[r²SCAN] Cu₃WO₆ in Pa-3: volume = 11.7 Å³/atom; vs observed: volume 11.75 Å³/atom (diffraction)
[r²SCAN] Hf₁₂O₂₃ in P1: volume = 11.4 Å³/atom
[r2SCAN+rVV10] NaLi₃TiTeSe₃ in P2₁2₁2₁: volume = 24.8 Å³/atom
[r²SCAN] Na2Pt2CuAg in C2/m: volume = 17.6 Å³/atom
[GGA-PBEsol] Lu₄Sc₁₁O₂₁ in P-1: volume = 11.2 Å³/atom
[r²SCAN] CsGdF₄ in Pnma: volume = 16.6 Å³/atom
[r²SCAN] In2GaN3 in P61: volume = 14.0 Å³/atom
[r²SCAN] Zr₃Fe₅Al in C2/m: volume = 15.2 Å³/atom